{"compound": "V3Mo2Ru", "space_group": "Cmmm", "method": "r2SCAN", "K_0 [GPa]": 251}
{"compound": "ordered GeSe0.25S0.75", "space_group": "P-1", "method": "r2SCAN", "K_0 [GPa]": 23}
{"compound": "Ti2VO5", "space_group": "Cmcm", "method": "r2SCAN+U", "K_0 [GPa]": 191}
{"compound": "perovskite CdVO3", "space_group": "Pnma", "method": "r2SCAN", "K_0 [GPa]": 209}
{"compound": "LiPdBe4", "space_group": "F-43m", "method": "r2SCAN", "K_0 [GPa]": 119}
{"compound": "Ba5P4", "space_group": "Cmce", "method": "r2SCAN", "K_0 [GPa]": 37}
{"compound": "MnGe", "space_group": "P63/mmc", "method": "r2SCAN", "K_0 [GPa]": 93, "experiment": "MnGe (cubic B20, P213): bulk modulus 106 GPa (powder, neutron diffraction under pressure)"}
{"compound": "Rh5AuGa4", "space_group": "P4/mmm", "method": "r2SCAN", "K_0 [GPa]": 204}
{"compound": "Zr2IrAl3", "space_group": "R-3m", "method": "r2SCAN", "K_0 [GPa]": 155}
{"compound": "HfVO4", "space_group": "P2/c", "method": "r2SCAN+U", "K_0 [GPa]": 245}
{"compound": "Sr2Pt2Ge", "space_group": "C2/c", "method": "r2SCAN", "K_0 [GPa]": 74}
{"compound": "BaCr2As2", "space_group": "I4/mmm", "method": "PBEsol", "K_0 [GPa]": 66}
{"compound": "HfVI6", "space_group": "P-31m", "method": "r2SCAN+U", "K_0 [GPa]": 7}
{"compound": "ZrMnPt6", "space_group": "P4/mmm", "method": "r2SCAN", "K_0 [GPa]": 232}
{"compound": "CaPtSi3", "space_group": "I4mm", "method": "r2SCAN", "K_0 [GPa]": 112}
{"compound": "AuInO2", "space_group": "P63/mmc", "method": "r2SCAN", "K_0 [GPa]": 140}
{"compound": "rhombohedral BaTiO3", "space_group": "R3m", "method": "r2SCAN", "K_0 [GPa]": 115, "experiment": "bulk modulus 124 GPa (rhombohedral perovskite, 175 K, high-pressure neutron powder diffraction)"}
{"compound": "AlWO4", "space_group": "C2/m", "method": "r2SCAN+U", "K_0 [GPa]": 265}
{"compound": "Sc2Cr2TiO8", "space_group": "C2/m", "method": "r2SCAN", "K_0 [GPa]": 192}
{"compound": "YTi2O5", "space_group": "Pmn21", "method": "r2SCAN+U", "K_0 [GPa]": 103}
{"compound": "Tm2Ni2Cd3", "space_group": "Cmmm", "method": "r2SCAN", "K_0 [GPa]": 74}
{"compound": "Mg6Fe23", "space_group": "Fm-3m", "method": "r2SCAN", "K_0 [GPa]": 118}
{"compound": "YFeW2O8", "space_group": "P-1", "method": "r2SCAN+U", "K_0 [GPa]": 152}
{"compound": "PbY2F8", "space_group": "C2/m", "method": "r2SCAN", "K_0 [GPa]": 94}